Simulation summary

## HfTe₅ (Cm, no. 8), nanosheet, 2-layer stack
r2SCAN+D3(BJ) results
remark: doubtful
VBM depth below vacuum: 4.8 eV

## CsAcTe2 (R-3m)
HISS+SOC results
computed min. direct gap: 2.813 eV
directionally averaged hole effective mass (harmonic mean): 0.434 m_0

## CsRb3Se12 (P1)
PET-OMat-S (machine-learned potential) results
V/N: 36 Å^3/atom

## Cu2PbS2Se (Cm)
HSE06 results
density of electronic states g(E) within roughly 0.4 eV on either side of the Fermi level: 0.335 states/eV per atom

## ordered Hf₀.₈Zr₀.₂SSe (Cm, no. 8), As-on-Se substitution (site 5 of 5), on 1 of 10 sublattice sites
rVV10 results
substitutional energy: 2.0 eV

## alpha-PbO2-type SnO2 (Pbcn)
BEEF-vdW results
computed min. direct gap: 1.575 eV
experiment: SnO2 (Pbcn): band gap = 3.74 eV (film, optical transmission)

## InSbSeTe₂, neutral vacancy on the Se sublattice in a sheet, supercell of 35 atoms
HSEsol results
remark: doubtful
VBM depth below vacuum: 5.5 eV

## AgCaF₃ (R3c, no. 161)
SevenNet-l3i5 (machine-learned potential) results
softest optical mode frequency at q = 0 (negative if unstable): 50.07 cm-1

## Ga₃FeLa₃Ge₂ (P6̄2m, no. 189), (101̄0)-oriented surface, t_film = 12.3 Å
r²SCAN results
remark: doubtful
density of electronic states g(E) within roughly 0.2 eV on either side of the Fermi level: 0.247 states/eV per atom

## ordered ReS₀.₅SeTe₀.₅ (P1̄, no. 2), nanosheet, 2-layer stack
vdW-DF3-opt2 results
CBM depth below vacuum: 4.2 eV

## CaMnOS (Cmc21), neutral H interstitial, 32-atom cell
HSE06 results
remark: not the ground state
computed largest energy gap near the Fermi level: 1.803 eV
computed HOMO-LUMO energy gap ΔE_HL: 1.803 eV
total magnetization of the cell: 39 μ_B
highest spin moment of any atom: 4.163 μ_B

## La₂H₂Cl₃I (P3m1, no. 156), neutral F interstitial, 32-atom cell, μ_i = μ_i(pure element)
HSE06+D3(BJ) results
remark: doubtful: it includes the strain energy of another functional's geometry
defect formation enthalpy ΔH_f: -0.9 eV

## Hf4C3S (P63/mmc), neutral C vacancy (site 1 of 2), 48-atom cell
r²SCAN results
mean outward relaxation of the nearest neighbours around the defect: 0.125 Å
maximum atomic displacement in the host lattice: 0.126 Å

## ordered In₀.₁₂₅Al₀.₈₇₅N (Cm, no. 8), neutral vacancy on the Al sublattice (site 3 of 5), 32-atom cell, μ_i = μ_i(pure element)
r²SCAN results
defect formation enthalpy ΔH_f: 9.0 eV

## orthorhombic VBaS₃, (010)-oriented surface, t_film = 22.8 Å
PBEsol results
γ_surf: 0.3 J/m^2

## Pd2AgSn (Fm-3m), (110) surface, 6.8 Å film
LDA results
remark: doubtful: it includes the strain energy of another functional's geometry
γ_surf: 1.3 J/m^2